DFT results

At the r²SCAN level, K3Gd(PO4)2 (#11) shows a net spin moment of 0.50 μB/atom. As measured, it has a saturation moment per atom of 0.4807 μB (powder, in a saturating field, 1.8 K, saturation of M(H) up to 7 T). At the r²SCAN level, Rb3Ag(PO4)2 (#2) shows a net spin moment of 0.00 μB/atom. At the r²SCAN level, Ni2Rh5Pt2 (#12) shows a net spin moment of 0.67 μB/atom. According to r²SCAN, KCuUS3 (#63) has a net spin moment of 0.33 μB/atom.